DFT results

[hybrid DFT (HSE06)] ordered Hg0.25Zn0.75Se in P-43m: lattice parameter along the a axis = 5.818 angstrom, calculated density = 6.009 g/cm^3, mean nearest-neighbor separation = 2.502 angstrom
[DFT (r2SCAN)] LuFCl2 in C2/c: lattice parameter along the a axis = 8.720 angstrom, cell parameter along the b axis = 5.691 angstrom, c lattice constant = 6.669 angstrom, calculated density = 5.640 g/cm^3, mean nearest-neighbor separation = 2.433 angstrom, β (conventional cell) = 109.5 deg
[DFT (r2SCAN)] Ni5Mo in Cmmm, under 2 GPa pressure: lattice parameter along the a axis = 3.556 angstrom, cell parameter along the b axis = 10.51 angstrom, c lattice constant = 3.567 angstrom, calculated density = 9.700 g/cm^3, mean nearest-neighbor separation = 2.476 angstrom, shortest Mo–neighbor distance in the first coordination shell = 2.477 angstrom
[DFT (r2SCAN)] WGe2 in I4/mmm: lattice parameter along the a axis = 3.323 angstrom, c lattice constant = 8.181 angstrom, calculated density = 12.10 g/cm^3, mean nearest-neighbor separation = 2.670 angstrom, shortest Ge–neighbor distance in the first coordination shell = 2.656 angstrom, first-shell Ge bond distance (max.) = 2.762 angstrom [measured: a = 3.32, c = 8.192 Å (powder, diffraction), density 12.1 g/cm³ (MoSi2 type, X-ray density, Ge-rich limit of homogeneity range, X-ray powder diffraction)]
[r2SCAN+D3(BJ)] SnHf2S3Se3 in P3m1, -1.5% equibiaxial strain in (0001): lattice parameter along the a axis = 3.646 angstrom, c lattice constant = 18.31 angstrom, calculated density = 6.373 g/cm^3, mean nearest-neighbor separation = 2.594 angstrom, shortest S–neighbor distance in the first coordination shell = 2.531 angstrom, first-shell S bond distance (max.) = 2.566 angstrom
[DFT (r2SCAN)] KHg2AlS4 in I222: lattice parameter along the a axis = 6.452 angstrom, cell parameter along the b axis = 7.592 angstrom, c lattice constant = 8.538 angstrom, calculated density = 4.729 g/cm^3, mean nearest-neighbor separation = 2.435 angstrom, mean separation ⟨d⟩ between mercury and its 2 closest neighbors = 2.374 angstrom
[DFT (r2SCAN)] Pb2O3 in P21/c: lattice parameter along the a axis = 7.601 angstrom, cell parameter along the b axis = 5.673 angstrom, c lattice constant = 7.878 angstrom, calculated density = 9.824 g/cm^3, mean nearest-neighbor separation = 2.182 angstrom, β (conventional cell) = 113.0 deg [measured: density 10.05 g/cm³ (298 K)]
[DFT (r2SCAN)] CdSe in Cmc21: lattice parameter along the a axis = 4.345 angstrom, cell parameter along the b axis = 7.521 angstrom, c lattice constant = 7.084 angstrom, calculated density = 5.492 g/cm^3, mean nearest-neighbor separation = 2.657 angstrom, mean separation ⟨d⟩ between cadmium and its 4 closest neighbors = 2.659 angstrom [measured: CdSe (wurtzite, P63mc): density 5.6738 g/cm³ (298 K, X-ray density)]